Computed values

| compound | space group | case | method | result | measured |
|---|---|---|---|---|---|
| Cs₃BrI₂ | P4/mmm, tetragonal | - | PBEsol | volume 43.4 Å^3/atom | - |
| ordered GaP₀.₂₅As₀.₅Sb₀.₂₅ | P1, triclinic | - | PBEsol | volume 23.4 Å^3/atom | - |
| BaSrV2S6 | P-6m2 | - | PBE | total magnetic moment per atom 0.15 μB/atom | - |
| Au₂O₃ (digold trioxide) | Fdd2, orthorhombic | at 2 gigapascals | PBEsol | volume 12.8 Å^3/atom | Au2O3 (Fdd2) at ambient pressure: volume 12.95 Å³/atom (diffraction) |